Calculations on CoPt6Fe5 (Cmmm) (at 5 GPa) with PBEsol yield a volume per atom of 13 Å^3/atom.

With PBEsol, we obtain for MnPt₉Au₂ intermetallic (P4/mmm) (ε_biax = +0.75% in the (100) plane) a volume per atom of 15 Å^3/atom.

Calculations on Sc2NiCu2 (I4/mmm) with PBEsol yield a volume per atom of 15 Å^3/atom.

With mBEEF, we obtain for Sr₂HgPAs (Cmc2₁) a volume per atom of 28 Å^3/atom.

With PBEsol, we obtain for Ba2FeBiO6 (Fm-3m) (remark: not the ground state) a volume per atom of 14 Å^3/atom.

With r²SCAN+D3(BJ), we obtain for PtSSe (P3m1) a volume per atom of 20 Å^3/atom.

With HSE06, we obtain for Rb₂MgIBr₃ (Immm) (external pressure of 3 GPa) a volume per atom of 33 Å^3/atom.

Calculations on the potassium nickel sulfide KNi₂S₂ (I4/mmm) with SevenNet-l3i5 (machine-learned potential) yield a volume per atom of 18 Å^3/atom. In experiments on KNi2S2 (I4/mmm), the volume is 18.44 Å³/atom (diffraction).